First-principles data

PBE0 run on Mg2 Mn1 O6 W1 (space group R3) finished: maximum on-site magnetic moment = 4.11 Bohr magnetons, magnetisation μ0M = 0.00 T, E(lowest non-FM order) − E(FM) = -5 meV per magnetic atom
r²SCAN run on Fe1 O5 Sb1 Sr1 (space group Pbam) finished: maximum on-site magnetic moment = 3.82 Bohr magnetons, magnetisation μ0M = 0.00 T, E(lowest non-FM order) − E(FM) = -8 meV per magnetic atom
r²SCAN+rVV10 run on As24 Cd15 Ni1 P8 Sn16 (space group P1) finished: maximum on-site magnetic moment = 1.07 Bohr magnetons, magnetisation μ0M = 0.00 T, E(lowest non-FM order) − E(FM) = -6 meV per magnetic atom
r²SCAN run on Ti2PtAl3 (space group Cmmm) finished: maximum on-site magnetic moment = 0.44 Bohr magnetons, magnetisation μ0M = 0.00 T, modulus of the electron spin polarization P(EF) = 0.00 %, E(lowest non-FM order) − E(FM) = -15 meV per magnetic atom
r²SCAN run on Bi1 Sn1 Ti6 (space group Pm-3) finished: maximum on-site magnetic moment = 0.72 Bohr magnetons, magnetisation μ0M = 0.48 T, modulus of the electron spin polarization P(EF) = 40 %, E(lowest non-FM order) − E(FM) = 12 meV per magnetic atom
r²SCAN+U run on orthorhombic La2CoO4 (space group Cmce) finished: maximum on-site magnetic moment = 2.48 Bohr magnetons, magnetisation μ0M = 0.00 T, E(lowest non-FM order) − E(FM) = -80 meV per magnetic atom; vs measured: ordered moment 2.9 μB (for Co)
r²SCAN+U run on Al1 Co8 F4 O16 P3 (space group P1) finished: maximum on-site magnetic moment = 2.94 Bohr magnetons, magnetisation μ0M = 0.00 T, E(lowest non-FM order) − E(FM) = -23 meV per magnetic atom
r²SCAN run on Co1 Mn1 (space group P4/mmm) (remark: the magnetic order is undecided) finished: maximum on-site magnetic moment = 3.66 Bohr magnetons, magnetisation μ0M = 0.46 T, modulus of the electron spin polarization P(EF) = 87 %
r²SCAN+rVV10 run on Sn1 Ti8 (space group Cmcm) finished: maximum on-site magnetic moment = 0.65 Bohr magnetons, magnetisation μ0M = 0.00 T, modulus of the electron spin polarization P(EF) = 0.00 %, E(lowest non-FM order) − E(FM) = -9 meV per magnetic atom
r²SCAN run on In1 Ir1 O4 (space group P21/c) finished: maximum on-site magnetic moment = 0.58 Bohr magnetons, magnetisation μ0M = 0.00 T, modulus of the electron spin polarization P(EF) = 0.00 %, E(lowest non-FM order) − E(FM) = -66 meV per magnetic atom
r²SCAN run on Mg7 Nb1 O16 (space group R3) finished: maximum on-site magnetic moment = 0.71 Bohr magnetons, magnetisation μ0M = 0.00 T
r²SCAN run on Al1 Mg1 Mn1 S4 (space group Imma) finished: maximum on-site magnetic moment = 3.79 Bohr magnetons, magnetisation μ0M = 0.35 T, modulus of the electron spin polarization P(EF) = 100 %, E(lowest non-FM order) − E(FM) = 30 meV per magnetic atom
r²SCAN run on orthorhombic MnFeP (space group Pnma) finished: maximum on-site magnetic moment = 3.33 Bohr magnetons, magnetisation μ0M = 1.34 T, modulus of the electron spin polarization P(EF) = 15 %, E(lowest non-FM order) − E(FM) = 15 meV per magnetic atom; vs measured: ordered moment 2.6 μB (for Mn)
r²SCAN run on Heusler Co2FeGe (space group Fm-3m) finished: maximum on-site magnetic moment = 3.12 Bohr magnetons, magnetisation μ0M = 1.51 T, modulus of the electron spin polarization P(EF) = 100 %, E(lowest non-FM order) − E(FM) = 179 meV per magnetic atom; vs measured: saturation moment per atom 1.48 μB (Heusler)
r²SCAN run on Fe5Ge2B (space group I4/mcm) (remark: the magnetic order is undecided) finished: maximum on-site magnetic moment = 2.40 Bohr magnetons, magnetisation μ0M = 1.43 T, modulus of the electron spin polarization P(EF) = 45 %, E(lowest non-FM order) − E(FM) = 1 meV per magnetic atom
r²SCAN run on Co3 Pd5 (space group P4/mmm) finished: maximum on-site magnetic moment = 2.25 Bohr magnetons, magnetisation μ0M = 0.84 T, modulus of the electron spin polarization P(EF) = 64 %, E(lowest non-FM order) − E(FM) = 19 meV per magnetic atom
r²SCAN run on Ir1 O6 Sr1 Te1 (space group P312) (remark: the magnetic order is undecided) finished: maximum on-site magnetic moment = 0.46 Bohr magnetons, magnetisation μ0M = 0.00 T, E(lowest non-FM order) − E(FM) = 0.0 meV per magnetic atom
r²SCAN+rVV10 run on Hg1 Zr1 (space group P4/mmm) (remark: the magnetic order is undecided) finished: maximum on-site magnetic moment = 0.49 Bohr magnetons, magnetisation μ0M = 0.00 T, modulus of the electron spin polarization P(EF) = 0.00 %, E(lowest non-FM order) − E(FM) = -2 meV per magnetic atom
r²SCAN run on Co2 Ni15 Tb2 (space group R-3m) (remark: 4f moments left out) finished: maximum on-site magnetic moment = 1.98 Bohr magnetons, magnetisation μ0M = 0.56 T, modulus of the electron spin polarization P(EF) = 71 %, E(lowest non-FM order) − E(FM) = 22 meV per magnetic atom
r²SCAN+rVV10 run on Eu1 O4 Sr3 (space group Cmmm) finished: maximum on-site magnetic moment = 6.65 Bohr magnetons, magnetisation μ0M = 0.61 T, modulus of the electron spin polarization P(EF) = 87 %, E(lowest non-FM order) − E(FM) = 4 meV per magnetic atom
r²SCAN run on Co4 Ge1 Mn3 (space group I4/mmm) finished: maximum on-site magnetic moment = 3.08 Bohr magnetons, magnetisation μ0M = 1.65 T, modulus of the electron spin polarization P(EF) = 93 %, E(lowest non-FM order) − E(FM) = 106 meV per magnetic atom
r²SCAN+U+rVV10 run on inverse spinel NFO (space group Imma) finished: maximum on-site magnetic moment = 3.95 Bohr magnetons, magnetisation μ0M = 0.32 T, E(lowest non-FM order) − E(FM) = -212 meV per magnetic atom; vs measured: NiFe2O4 (inverse spinel, Fd-3m): ordered moment 4.73 μB (for Fe, octahedral B site, neutron diffraction); NiFe2O4 (spinel, Fd-3m): saturation magnetisation 0.34 T (saturation)
revTPSS run on FeCo5 (space group Cmmm) finished: maximum on-site magnetic moment = 2.67 Bohr magnetons, magnetisation μ0M = 2.00 T, modulus of the electron spin polarization P(EF) = 67 %, E(lowest non-FM order) − E(FM) = 108 meV per magnetic atom
r²SCAN run on GdO(NO3) (space group Aem2) finished: maximum on-site magnetic moment = 6.85 Bohr magnetons, magnetisation μ0M = 0.00 T, E(lowest non-FM order) − E(FM) = -4 meV per magnetic atom